According to SevenNet-l3i5 (machine-learned potential), cubic AlTaF6 [Fm-3m] (remark: without LO-TO splitting) has a highest optical phonon frequency at Γ of 684 cm⁻¹. At the PET-OMat-S (machine-learned potential) level, tetragonal Cu2AgSbTe4 [I-42m] (at 4 GPa) (remark: without LO-TO splitting) shows a highest optical phonon frequency at Γ of 199 cm⁻¹. At the PBEsol level, tetragonal CuCo2Nb [P4/mmm] (on the lattice of NbRh2Cu) (remark: without LO-TO splitting) shows a highest optical phonon frequency at Γ of 188 cm⁻¹. According to r²SCAN, rhombohedral Zn2Mg3S3Se2 [R3m] (remark: without LO-TO splitting) has a highest optical phonon frequency at Γ of 390 cm⁻¹. According to r2SCAN+rVV10, rhombohedral C [R-3m] (+3.6% uniaxial strain along [0001]) (remark: doubtful: the k-mesh, or the interpolation on it, may be too coarse; without LO-TO splitting) has a highest optical phonon frequency at Γ of 1611 cm⁻¹. Measurements on unstrained C (diamond, Fd-3m) find a highest zone-centre phonon of 1332 cm⁻¹ (single crystal, T2g, Raman). At the PBEsol level, orthorhombic K4IBrCl2F4 [Amm2] (-4.5% biaxial strain in the (001) plane) (remark: without LO-TO splitting) shows a highest optical phonon frequency at Γ of 373 cm⁻¹. At the GFN1-xTB (tight binding) level, hcp Ru [P63/mmc] (-1.5% uniaxial strain along [11-20]) (remark: without LO-TO splitting) shows a highest optical phonon frequency at Γ of 197 cm⁻¹. According to r2SCAN+D3(BJ)-ATM, rhombohedral NbKO3 (+4.5% shear strain between [11-20] and [1-100]) (remark: without LO-TO splitting) has a highest optical phonon frequency at Γ of 596 cm⁻¹. In the lab, unstrained NbKO3 (R3m) shows a highest zone-centre phonon of 600 cm⁻¹ (A1(TO) frequency).